Calculated properties

evGW0@r²SCAN run on Li2O [Fm-3m] finished: calculated energy band gap = 7.81 eV [observed: band gap = 8.0 eV (single crystal)]
sX-LDA run on InAsS [P21/m] finished: calculated energy band gap = 0.00 eV
HSE06 run on Ba2Cu2O3 [P-1] finished: calculated energy band gap = 3.51 eV
r2SCAN run on SnSrS2 [Pmn21] finished: calculated energy band gap = 0.94 eV
HSE06 run on stannite ZnCu2GeTe4 finished: calculated energy band gap = 0.39 eV
HSE06 run on Zn3TeS2 [Cmc21] finished: calculated energy band gap = 2.85 eV
optB86b-vdW run on Mg2B [C2/m] finished: calculated energy band gap = 0.00 eV
HISS run on Ga3V4Ta(0 1 0) surface [Immm], film thickness 10.3 Å finished: calculated energy band gap = 0.00 eV
HSE06 run on Ga2SeTe2 [Cc], (010) surface, 7.0 Å film finished: calculated energy band gap = 1.34 eV [observed: bulk Ga2SeTe2 (defect zincblende, vacancies without long-range order, F-43m): band gap = 1.27 eV (optical transmission and reflectance)]
TM run on Al12NiCu [R-3] finished: calculated energy band gap = 0.00 eV
LDA run on AlZnAgSc(1 1 0) surface [F-43m], film thickness 6.8 Å finished: calculated energy band gap = 0.00 eV
HSE06 run on BiVO3 [Pnma] finished: calculated energy band gap = 1.85 eV
HISS run on Gadox (Gd2O2S), (10-11) slab, film thickness 5.9 Å finished: calculated energy band gap = 1.13 eV [observed: bulk Gd2O2S (P-3m1): optical gap = 4.6 eV (roughly, at an unstated temperature)]
HISS run on calcium dioxide (CaO2) [C2/c], (0 1 0) slab, film thickness 5.3 Å finished: calculated energy band gap = 3.36 eV
EV93 run on NaAlSe2 [I-42d] finished: calculated energy band gap = 3.34 eV
LDA run on Cu2Pd3V(1 1 0) surface [P4/mmm], film thickness 11.6 Å finished: calculated energy band gap = 0.00 eV